First-principles data

When a 2D sheet of BiSb<sub>3</sub>Se<sub>6</sub> in Cm (1 monolayer) is calculated with rev-vdW-DF2, the calculated band gap is 0.6 eV.

When GaAlN<sub>2</sub> in P3m1 is calculated with GGA-PBE, the calculated band gap is 2.9 eV.

When a (001) thin film of NiB (thickness ~9 Å, C replacing the outermost B atoms) is calculated with revPBE, the calculated band gap is 0.0 eV.

We ran LDA on a 2D sheet of 3R-WS<sub>2</sub> in R3m (4 ML) and found that its calculated band gap is 1.0 eV. Experiment gives WS2 (R3m) an optical gap of 2.0 eV (nanostructure, 1 layer, 295 K, photoluminescence).

When a (11-20) thin film of MgZnSe<sub>2</sub> (film thickness ~10 Å) is calculated with GGA-PBE, the calculated band gap is 2.3 eV.

We ran HSE06@PBE on 2H-SnS<sub>2</sub> and found that its calculated band gap is 2.1 eV. In the lab, SnS2 (P-3m1) shows a band gap of 2.21 eV (single crystal, grown by chemical vapor transport).

When the (100) surface plane of Ga<sub>2</sub>NP in Pmn2<sub>1</sub> (7.0 Å thick film) is calculated with GGA-PBE, the calculated band gap is 2.1 eV.

We ran GGA-PBE on the (11-20) surface plane of A-type Sc<sub>2</sub>O<sub>3</sub> (10.1 Å thick film) and found that its calculated band gap is 3.2 eV. In the lab, bulk Sc2O3 (Ia-3) shows a band gap of 5.9 eV (single crystal).

We ran HSE on BiGaO3 in R3c and found that its calculated band gap is 4.3 eV.

When PbCaO<sub>2</sub> in Pmma is calculated with RPBE+D3, the calculated band gap is 1.6 eV.

When O3-NaCoO<sub>2</sub> is calculated with HSE, the calculated band gap is 4.0 eV.

When the (11-20) surface of CsRbH2 in R-3m (11.0 Å film) is calculated with HSE06@PBE, the calculated band gap is 3.0 eV.

We ran LDA on a 2D sheet of CdNiTiTe<sub>4</sub> in R3m (2 ML) and found that its calculated band gap is 0.0 eV.

We ran HSE03 on CdZnO2 in P3m1 and found that its calculated band gap is 1.2 eV.

When the (11-20) surface of MgZn4S5 in R3m (3.8 Å film) is calculated with LDA, the calculated band gap is 2.7 eV.

We ran HSE06+D3(BJ)-ATM on W<sub>4</sub>MoS<sub>10</sub> in Cm and found that its calculated band gap is 1.4 eV.

We ran r²SCAN+D4 on Bi<sub>4</sub>InSbTe<sub>9</sub> in Cm (remark: doubtful: the gap is so narrow that the bands may be crossed or inverted) and found that its calculated band gap is 0.1 eV.

We ran PBE+D3(BJ) on a 2D sheet of W<sub>3</sub>MoS<sub>8</sub> in Cm (2 ML) and found that its calculated band gap is 1.3 eV. When Mo0.25W0.75S2 (alloy, P63/mmc) is measured, the optical gap is 1.9 eV (1 layer, reflectance contrast at room temperature).

We ran PW91 on Nb<sub>2</sub>WMo<sub>2</sub> in Fmm2 and found that its calculated band gap is 0.0 eV.

We ran PBE0@PBE on InP and found that its calculated band gap is 1.7 eV. When it is measured, the band gap is 1.35 eV (cubic (-43m)).

When Li<sub>2</sub>MnCoP<sub>2</sub> in P-4m2 is calculated with GGA-PBE, the calculated band gap is 0.0 eV.

When Cr3AlO4Cl4 in Amm2 is calculated with r²SCAN, the calculated band gap is 1.7 eV.

We ran PBE0@PBE on the (11-20) surface of NaNbO3 in R3c (11.0 Å film) and found that its calculated band gap is 5.1 eV. Measurements on bulk NaNbO3 (Pbcm) find a band gap of 3.48 eV.

When the (110) surface plane of AlAs (10.1 Å thick film) is calculated with GGA-PBEsol, the calculated band gap is 0.7 eV. As measured, bulk AlAs (F-43m) has a band gap of 2.23 eV.

We ran GGA-PBE on WC-type MoP and found that its calculated band gap is 0.0 eV. When MoP (P-6m2) is measured, the band gap is 0 eV (a metal, no gap).

We ran HSE06@PBE on Ca₂AsBr in P3m1 and found that its calculated band gap is 2.5 eV.

When the (11-20) surface plane of LiNbS<sub>3</sub> in R3c (12.6 Å thick film) is calculated with HSE06@PBE, the calculated band gap is 1.9 eV.

We ran HSE on a 2D sheet of alpha-GeSe (2 ML) and found that its calculated band gap is 1.5 eV. Measurements on GeSe (Pnma) find a band gap of 1.26 eV (nanostructure, 4 layers, diffuse reflectance).

We ran HSE06@PBE on the (001) surface plane of Ir<sub>2</sub>SbAsS<sub>2</sub> in P2<sub>1</sub> (17.7 Å thick film) and found that its calculated band gap is 1.1 eV.

We ran HSE on the (110) surface plane of zinc-blende AlN (9.3 Å thick film) and found that its calculated band gap is 3.9 eV. Experiment gives bulk AlN (zinc blende, F-43m) a band gap of 5.34 eV (indirect).

We ran HSE06@PBE on the (11-20) surface of K2ClI in R-3m (4.5 Å film) and found that its calculated band gap is 4.9 eV.

We ran rVV10 on a 2D sheet of SnCdSSe in R3m (3 ML) and found that its calculated band gap is 0.5 eV.